First-principles data

CaScNi₂As₂ (P3̄m1) was studied in PET-OMat-S (machine-learned potential), where its mean atomic volume equals 18 Å³ per atom. Within PBEsol, Cu₃Co₄Ge₂ (P3̄m1) is found to have a density of states N(E) averaged over approximately EF ± 0.2 eV of 0.811 states/eV per atom, a degree of spin polarisation around EF of -48.96 % and a largest local magnetic moment (spin contribution) of 0.800 Bohr magnetons. Within MS0, thorianite (thoria) (-2.25% [111] uniaxial strain) is found to have a strain energy per atom of 5.037 meV per atom and a uniaxial stress σ (positive in tension) of -4.830 GPa. WMo₂O₈ (P3̄m1) (biaxially strained by +3% in the (0001) plane) was studied in PBEsol+DMFT, where its maximum PM-phase persistent d-shell moment equals 0.119 Bohr magnetons, its largest instantaneous d-electron local moment equals 1.592 Bohr magnetons and its mass enhancement m*/m equals 1.081. Within PET-MAD-S 1.6 (machine-learned potential), IrRhPt₁₀ (C2/m) (biaxially strained by +3% in the (001) plane) is found to have a strain energy per atom of 14.87 meV per atom and a half-trace of the in-plane stress tensor (compression negative) of 4.992 GPa. Sr₂ZnSe₂F₂ (P4̄m2) was studied in PBEsol, where its Hill shear modulus equals 32.66 GPa, its isotropic Young's modulus in the Voigt–Reuss–Hill (VRH) scheme equals 82.58 GPa, its single-crystal elastic constant C11 equals 118.5 GPa, its single-crystal elastic constant C12 equals 25.27 GPa and its single-crystal elastic constant C13 equals 41.65 GPa. Ag3Sb11 (Cm) was studied in PBEsol, where its orientationally averaged effective hole mass (harmonic average) equals 0.344 m0, its Hill shear modulus equals 11.54 GPa, its isotropic Young's modulus in the Voigt–Reuss–Hill (VRH) scheme equals 30.79 GPa, its VRH Poisson's ratio equals 0.334 and its polycrystalline longitudinal sound velocity equals 2.747 km/s. Within r2SCAN+D4, BaSrAl4O8 (P-31m) is found to have an orientationally averaged effective hole mass (harmonic average) of 2.323 m0. Measurements on CdAg (Pm-3m) find a volume of 18.46 Å³/atom (diffraction). CdAg (P4/nmm) was studied in rev-vdW-DF2, where its mean atomic volume equals 19 Å³ per atom. Within PBEsol, B₃PAsSb (P3m1) (-1.6% [0001] uniaxial strain) is found to have a strain energy per atom of 3.717 meV per atom and a uniaxial stress σ (positive in tension) of -5.238 GPa. NaRhS₂ (R3̄m) was studied in HSE06, where its computed smallest valence-to-conduction band gap at the same k-point equals 2.141 eV. Within MS-B86bl, ordered Sn₀.₈Ge₀.₁Si₀.₁ (I4̄) is found to have a density of states N(E) averaged over approximately EF ± 0.2 eV of 0.024 states/eV per atom.